[LDA] ordered PbSe₀.₅Te₀.₅ (Pmn2₁) (remark: doubtful): calculated smallest direct gap = 0.293 eV [experiment: PbSe0.5Te0.5 (alloy, Fm-3m): band gap 0.3 eV (300 K, optical gap)]
[HSE06] Ca8Pd (Fm-3m): volume = 40 Å³ per atom
[r2SCAN] Pb₂SnSiSb₄ (I4̄), at 1.5 GPa: lattice constant a = 8.288 Å, lattice constant c = 6.428 Å, density = 7.883 g/cm³, mean distance to the nearest neighbour = 2.908 Å, shortest distance from Sb to its first shell of neighbours = 2.777 Å, longest distance from Sb to its first shell of neighbours = 3.251 Å
[r2SCAN] Bi2RuFeO6 (P4/mmm), at 10 GPa: lattice constant a = 5.492 Å, lattice constant c = 3.845 Å, density = 9.606 g/cm³, mean distance to the nearest neighbour = 2.091 Å, shortest distance from Bi to its first shell of neighbours = 2.732 Å, longest distance from Bi to its first shell of neighbours = 2.746 Å
[M05] tellurium (Te) (C2/c): calculated band gap = 2.1 eV [experiment: Te (P3121): band gap 0.33 eV (0 K)]
[LDA] cubic BAs (F-43m): mean electron mass = 0.29 electron masses
[PBEsol+SOC] FeCo2Ge (P4/mmm), +1.6% biaxial strain in the (001) plane: density of states within about 0.2 eV of the Fermi level = 0.712 states/eV per atom, largest spin moment on one atom = 2.743 μB, largest orbital moment on one atom, in size = 0.069 μB
[PBEsol] Ca2NF (Fd-3m): energy of formation = -2.1 eV per atom
[evGW0@r2SCAN] Sb₇O₅F₁₁ (C2), at 5 GPa: calculated band gap = 5.6 eV
[r2SCAN+D3(BJ)] C₄H₅IN₂O (P1̄): hole mass (harmonic mean over directions) = 3.133 m_e
[PBEsol] L10 CoPt (P4/mmm), -1.5% biaxial strain in the (001) plane: net moment = 1.1 μB per atom [experiment: unstrained CoPt (P4/mmm): net moment 1.2 μB/atom]
[PBEsol] Co₃Sn₄ (C2/m), ↑↓↑↓ spin stacking of (010) planes: density of states within about 0.4 eV of the Fermi level = 0.994 states/eV per atom, largest spin moment on one atom = 0.000 μB, energy relative to the ferromagnetic start = 1.95 meV per Co atom
[PBEsol] ordered Hf₀.₂₅Zr₀.₇₅P (P3m1): density of states within about 0.4 eV of the Fermi level = 0.290 states/eV per atom
[TASK] TiSHI (R3m): onset of strong absorption (10 per μm) = 1.798 eV, reflectance at 589 nm = 32.36 %, refractive index at 589 nm = 3.512, extinction coefficient at 589 nm = 0.640, refractive index at 193 nm = 1.386, extinction coefficient at 193 nm = 1.322
[vdW-DF] Na₂CuF₄ (P2₁/c): calculated band gap = 0.7 eV
[LDA] Ir₃Co (I4/mmm), under uniaxial strain of +1% in the [001] direction: net moment = 0.0 μB per atom